crystal	space group	case	method	remark	result	experimental value
Fe₂CuCo₂NiCdGa	Pmm2, orthorhombic	SL with (m, n) = (1, 1)	r²SCAN	-	magnetic moment 1.14 μ_B/atom	-
Nb2PN	P63/mmc	-	PBEsol	-	computed Eg 0.00 eV	-
FrCsPtH₂	I4mm, tetragonal	SL with (m, n) = (1, 1)	PBEsol	doubtful	direction-averaged hole mass mh (harmonic mean) 1.000 m_0	-
CuAgAl₂O₄	R3̄m, rhombohedral	SL with (m, n) = (1, 1)	PBEsol	-	C44 28.60 GPa; Hill-averaged Poisson ratio 0.318	-
ScNi	Pm-3m	-	SevenNet-l3i5 (machine-learned potential)	-	E_form -0.52 eV/atom	formation enthalpy -89.3 kJ/mol (give or take 0.024, by direct synthesis calorimetry)
Ti₂MgZnGa₂	P6̄m2, hexagonal	SL with (m, n) = (1, 1)	HSEsol	-	V/N 15.6 A^3/atom	-
FePdNi₂	P4/mmm, tetragonal	-	EAM (force field)	-	G_VRH 52.29 GPa; E_VRH 140.2 GPa; C11 182.2 GPa; C12 132.3 GPa; C13 127.1 GPa; C33 178.8 GPa	-
Nb₂Mo₄Co₃Ru₃	Pmm2, orthorhombic	SL with (m, n) = (1, 1)	SOGGA11	-	electronic density of states near the Fermi level (within about 0.4 eV) 1.085 states/eV per atom	-
V₆RhGa	Pm3̄, cubic	-	PET-OMat-S (machine-learned potential)	-	E_form -0.26 eV/atom	-
ZnRuPt₃	P2/c, monoclinic	SL with (m, n) = (2, 2)	PBEsol	-	electronic density of states near the Fermi level (within about 0.4 eV) 1.002 states/eV per atom	-
TaRhCuPt₃	R3m, rhombohedral	-	r²SCAN	-	E_form -0.25 eV/atom	-
ReAlSi	P4/nmm	-	r²SCAN	doubtful	electron band mass 0.49 m_0	-
Hf₂Zr₂RuRh₃	Cm, monoclinic	SL with (m, n) = (2, 2)	HSE06	doubtful: it includes the strain energy of another functional's geometry	E_form -1.01 eV/atom	-
Ta5VPd2	P-4m2	-	rMS-RPBEl	-	magnetic moment 0.11 μ_B/atom	-
HfZrRh₂Pd₂Ag₂	Pmmm, orthorhombic	SL with (m, n) = (1, 1)	r²SCAN	-	electronic density of states near the Fermi level (within about 0.4 eV) 0.305 states/eV per atom	-
Rb₂Cu₂SSe	Amm2, orthorhombic	-	PET-MAD-S 1.6 (machine-learned potential)	-	G_VRH 8.78 GPa; E_VRH 22.59 GPa; highest zone-center phonon frequency of the computed cell 405.6 cm⁻¹; Hill-averaged Poisson ratio 0.286; longitudinal sound speed in the polycrystalline material 2.861 km s⁻¹; polycrystalline shear wave velocity 1.565 km s⁻¹	-